Computed values

Compound & Space group & System & lab value & Functional & Remark & Result \\
\hline
tetragonal cadmium mercury selenide (CdHgSe$_2$) & P-4m2, No. 115 & - & - & PBEsol & - & ρ 6.830 g/cm³; average nearest-neighbor distance 2.644 Å; lattice parameter along the a axis 4.331 Å; lattice constant c 6.106 Å; Hg-site bond length averaged over the 4 nearest neighbours 2.659 Å \\
orthorhombic Ge1 O6 Si2 & C222, No. 21 & +2% uniaxial strain along [010] & - & PBE & - & longest Ge bond length in the first coordination shell 1.747 Å; mean lateral strain ε$_{lat}$ -0.643 % \\
tetragonal tungsten rhenium oxide (WReO$_6$) & P4/mmm, No. 123 & -3% biaxial strain in the (110) plane & - & PET-MAD-S 1.6 (machine-learned potential) & - & elastic strain energy 34.91 meV atom⁻¹; mean in-plane stress (negative in compression) -14.77 GPa \\
tetragonal I1 Nd1 O1 & P4/nmm, No. 129 & at 4 GPa & - & PBE+D3(BJ) & - & mean atomic volume 21.7 Å³ per atom \\
1T-PtSe2 & P-3m1 & +2% biaxial strain in the (0001) plane & - & LDA & without LO-TO splitting & highest Γ-point phonon frequency 219 cm⁻¹ \\
trigonal indium gallium phosphide (InGaP$_2$) & P3m1, No. 156 & - & - & PET-MAD-S 1.6 (machine-learned potential) & - & ΔH$_f$ -0.40 eV atom⁻¹ \\
orthorhombic Ca3 Se1 Si1 & Imma, No. 74 & -3% biaxial strain in the (001) plane & - & MACE-MPA-0+D3(BJ) (machine-learned potential) & - & mean atomic volume 28.2 Å³ per atom \\
AlCo & Pm-3m & on the lattice of HfCo & - & PBEsol & - & density of states within about 0.2 eV of the Fermi energy 0.823 states/eV per atom; Fermi-surface average of v$_F$ 3.157 10⁵ m/s; spin polarisation near the Fermi level 23.76 %; maximum spin magnetic moment on a single atom 0.453 Bohr magnetons \\
sinoite (Si$_2$N$_2$O) & - & -1.2% biaxial strain in the (001) plane & unstrained Si2N2O (Cmc21): volume 11.76 Å³/atom (diffraction) & PBEsol & - & mean atomic volume 11.7 Å³ per atom \\
Ag2Sc2TeSe3 & Fmm2 & - & - & PBEsol & - & ρ 4.980 g/cm³; average nearest-neighbor distance 2.597 Å; lattice parameter along the a axis 8.700 Å; unit-cell edge length b 8.734 Å; lattice constant c 11.76 Å; Sc-site bond length averaged over the 4 nearest neighbours 2.614 Å \\
trigonal Bi2 Se1 Te1 & P3m1, No. 156 & - & - & GLLB-SC & doubtful: the k-points may have missed a band edge, or a crossing of bands & calculated E$_{gap}$ 0.26 eV \\
AlSb & F-43m & - & shear modulus 33 GPa (polycrystal, 298 K), Young's modulus 79.4 GPa (zincblende, isotropic polycrystal average), C11 89.39 GPa (sphalerite, 300 K, ultrasonic wave propagation), C12 43.4 GPa (single crystal, 300 K), C44 40.76 GPa (zinc blende, 300 K), Poisson's ratio 0.33 (zincblende) & PET-OMAD-S (machine-learned potential) & - & G$_H$ 29.41 GPa; polycrystalline Young's modulus (Hill) 73.14 GPa; elastic constant C$_{11}$ 74.46 GPa; elastic constant C$_{12}$ 34.09 GPa; elastic constant C$_{44}$ 37.84 GPa; ν (Hill average) 0.244 \\
rhombohedral Cl1 N1 Sr2 & R-3m, No. 166 & - & - & PBE & - & calculated E$_g$^dir 1.966 eV \\
trigonal yttrium gallium aluminum nitride (YGa$_3$Al$_2$N$_6$) & P3m1, No. 156 & - & - & PET-OMAD-S (machine-learned potential) & - & elastic constant C$_{11}$ 284.3 GPa; elastic constant C$_{12}$ 106.5 GPa; elastic constant C$_{13}$ 89.88 GPa; elastic constant C$_{33}$ 324.2 GPa; elastic constant C$_{44}$ -71.52 GPa \\
hexagonal I2 Mo1 P2 V1 & P-6m2, No. 187 & at 1.5 GPa & - & r2SCAN & - & density of states within about 0.2 eV of the Fermi energy 0.451 states/eV per atom; spin polarisation near the Fermi level 95.63 %; maximum spin magnetic moment on a single atom 1.662 Bohr magnetons \\
monoclinic Hf3 S1 Se3 Te4 Zr1 & Cm, No. 8 & - & - & PBE+D3(BJ) & - & density of states within about 0.4 eV of the Fermi energy 0.223 states/eV per atom \\
rhombohedral C1 Nb1 Si1 Zr1 & R3m, No. 160 & - & - & PET-OMAD-S (machine-learned potential) & - & G$_H$ 57.89 GPa; polycrystalline Young's modulus (Hill) 155.1 GPa; elastic constant C$_{11}$ 255.5 GPa; elastic constant C$_{12}$ 104.8 GPa; elastic constant C$_{13}$ 120.5 GPa; elastic constant C$_{33}$ 252.4 GPa \\
monoclinic C2 Li3 Na1 O6 & C2/m, No. 12 & at 8 GPa & - & PBE & - & ρ 2.568 g/cm³; average nearest-neighbor distance 1.566 Å; minimum first-shell distance around O 1.286 Å; longest O bond length in the first coordination shell 1.295 Å; volume change -23.49 % \\
monoclinic niobium vanadium oxide (NbVO$_5$) & Cm, No. 8 & +1.5% biaxial strain in the (001) plane & - & PBEsol & doubtful & minimum first-shell distance around O 1.596 Å \\
GeSc2Te4 & R3m & - & - & PET-OMat-S (machine-learned potential) & doubtful: it includes the strain energy of another functional's geometry & ΔH$_f$ -0.86 eV atom⁻¹ \\
tetragonal Pb3 S2 Se1 & I4/mmm, No. 139 & - & - & WC & - & hole effective mass m$_h$* harmonically averaged over directions 0.134 m_0 \\
tetragonal indium selenide (InSe) & I4/mcm, No. 140 & - & - & r2SCAN & - & lowest zone-centre optic mode frequency (negative when imaginary) -39.22 cm⁻¹ \\
Ge1 I4 Sn1 & - & atomically thin sheet & - & SCAN & - & VBM depth below vacuum 6.06 eV \\
quartz-type GeO$_2$ & - & - & - & PBEsol & - & electron band mass 0.40 m_0 \\
S1 Se1 W1 & - & atomically thin sheet & - & PBEsol & - & ΔH$_f$ -0.46 eV atom⁻¹ \\
CdHgSeTe & P3m1 & -3% biaxial strain in the (0001) plane & - & PBE+D3(BJ) & - & elastic strain energy 13.10 meV atom⁻¹; mean in-plane stress (negative in compression) -2.199 GPa \\
trigonal MnFeNi intermetallic & P3m1, No. 156 & -2.25% uniaxial strain along [0001] & - & PBEsol & - & mean lateral strain ε$_{lat}$ 0.433 % \\
rhombohedral Li$_2$PtPdZn$_4$ intermetallic & R-3m, No. 166 & - & - & LDA & - & density of states within about 0.2 eV of the Fermi energy 0.295 states/eV per atom \\
orthorhombic AgY$_2$Zn$_8$In intermetallic & Pmmm, No. 47 & - & - & PET-MAD-S 1.6 (machine-learned potential) & - & mean atomic volume 17.8 Å³ per atom \\
Zn4SnGeSi2N8 & P1 & - & - & PBE & doubtful: it includes the strain energy of another functional's geometry & ΔH$_f$ -0.35 eV atom⁻¹ \\
β-Ge3N4 & P63/m & -3.6% biaxial strain in the (0001) plane & - & r2SCAN & - & elastic strain energy 44.87 meV atom⁻¹; mean in-plane stress (negative in compression) -16.57 GPa \\
orthorhombic Na2 O3 Si1 & Cmc2$_1$, No. 36 & - & - & PBE & - & bulk modulus K 61 GPa \\